DFT results

HSE06 run on BeSiN2 in Cm, No. 8 finished: theoretical band gap = 5.3 eV
r2SCAN+U run on UBO4 in I41/amd, No. 141 finished: net magnetic moment = 0.0 μB/atom
r²SCAN run on Fe6Rh2N in Cmmm, No. 65 finished: volume = 12 Å³/atom
r²SCAN run on TlCdI3 in Cc, No. 9 finished: density = 5.49 g/cm³, energy above competing phases = 51 meV/atom, cohesive energy = 2.08 eV/atom
vdW-DF-cx run on Si(BO3)Cl in Pc, No. 7 finished: formation energy = -2.3 eV/atom
r2SCAN+U run on CrRuF7 in P21/m finished: density = 4.01 g/cm³, energy above competing phases = 72 meV/atom
an optimally tuned hybrid (PBE-based, with a spin-orbit correction) run on CsLa2CuS4 in Cmcm, No. 63 finished: theoretical excess of the least direct gap over the band gap, by the optimally tuned hybrid = 0.05 eV
r²SCAN run on Ag2VO4 in Imma finished: largest atomic moment = 0.40 μB, magnetisation = 0.00 T, lead of parallel spins over the best other order = -16 meV per magnetic atom
r²SCAN run on HfNiIr2 in P4/mmm finished: formation energy = -0.7 eV/atom
r²SCAN run on CeRhGe in Pnma finished: volume = 20 Å³/atom; vs observed: volume = 19.69 Å³/atom (diffraction)
r²SCAN run on CeNi4Cd in F-43m, No. 216 (remark: the magnetic order is undecided) finished: largest atomic moment = 0.06 μB, magnetisation = 0.01 T, size of the spin polarisation at Fermi level = 8 %, lead of parallel spins over the best other order = 0.0 meV per magnetic atom
r²SCAN run on V3Mo2GaC4 in P-6m2 finished: bulk modulus = 265 GPa
r²SCAN run on NiAs-type MnBi finished: density = 9.01 g/cm³, cohesive energy = 2.80 eV/atom, states at Fermi level = 0.375 per eV per atom; vs observed: density = 8.8 g/cm³ (hexagonal)
PBE run on Cs2MnAuCl6 in I4/mmm, No. 139 finished: formation energy = -1.3 eV/atom
r2SCAN+rVV10 run on Li3PaSe4 in I-43m, No. 217 finished: theoretical least direct gap = 1.31 eV
r²SCAN run on Ac2MnTcO6 in Pmma, No. 51 finished: net magnetic moment = 0.0 μB/atom
r²SCAN run on Li10Zn2O7 in Amm2, No. 38 finished: density = 2.99 g/cm³, cohesive energy = 3.88 eV/atom
r²SCAN run on ZnMnCrO4 in C2/c, No. 15 finished: density = 5.37 g/cm³, energy above competing phases = 11 meV/atom, cohesive energy = 4.92 eV/atom; vs observed: ZnMnCrO4 (I41/amd): density = 5180 kg/m³
r2SCAN+rVV10 run on HgIBr in Pna21, No. 33 finished: shear modulus = 4 GPa, Young's modulus = 11 GPa
HSE06 run on LaYCl6 in P-3, No. 147 finished: theoretical least direct gap = 5.54 eV
PBE0 run on NaClF6 in C2/m, No. 12 finished: theoretical band gap = 5.5 eV
PBEsol run on Ca2PaSi6 in P-3m1, No. 164 finished: density = 4.19 g/cm³, states at Fermi level = 0.82 per eV per atom
r2SCAN+rVV10 run on TaI4 in C2/m, No. 12 finished: volume = 36 Å³/atom
the learned potential PET-MAD, at its own relaxed structure and not DFT's run on La6Sb2O7F4 in R3m finished: volume in a learned potential, at its own relaxed structure = 18.44 Å³ per atom, formation energy in a learned potential, at its own relaxed structures = -3.560 eV per atom, energy above rivals in a learned potential, at its own relaxed structures = 52 meV per atom